{"formula": "cubic Laves phase CaAl2", "xc": "optB88-vdW", "enthalpy of formation [eV/atom]": -0.41, "lab value": "formation enthalpy -100 kJ/mol"}
{"formula": "NbF5", "sg": "C2/m, monoclinic", "xc": "optB86b-vdW", "volume [Å³/atom]": 14.2, "lab value": "volume 14.72 Å³/atom (diffraction)"}
{"formula": "CsCu2I3", "sg": "Cmcm, orthorhombic", "case": "r2SCAN+rVV10 optimized structure", "xc": "DD-RSH-CAM with spin-orbit coupling", "calculated smallest direct band-gap energy Eg,dir [eV]": 4.46}
{"formula": "B35 FeGe", "xc": "DFT (PBEsol)", "a-axis length [Å]": 4.899, "lattice constant c [Å]": 3.988, "lab value": "a = 4.993, c = 4.053 Å (B35 (CoSn-type) kagome, single crystal, 270 K, synchrotron single-crystal XRD)"}
{"formula": "Ce15B8N25", "sg": "R-3c, rhombohedral", "xc": "BLYP", "volume [Å³/atom]": 13.3, "lab value": "volume 13.38 Å³/atom (diffraction)"}
{"formula": "MgBr2", "sg": "P-3m1", "xc": "PBE0", "enthalpy of formation [eV/atom]": -1.67, "lab value": "formation enthalpy -524.2 kJ/mol (powder, 298 K, solution calorimetry)"}
{"formula": "GdAgGe", "sg": "P-62m", "xc": "vdW-DF3-opt2", "enthalpy of formation [eV/atom]": -0.68}
{"formula": "beta-tungsten oxide (W10O29)", "xc": "vdW-DF3-opt2", "a-axis length [Å]": 12.108, "b-axis length [Å]": 3.795, "lattice constant c [Å]": 23.742, "angle between the a and c axes [deg]": 94.45, "lab value": "a = 12.08, b = 3.782, c = 23.62 Å (polycrystal, powder X-ray diffraction, on the paper's own axes)"}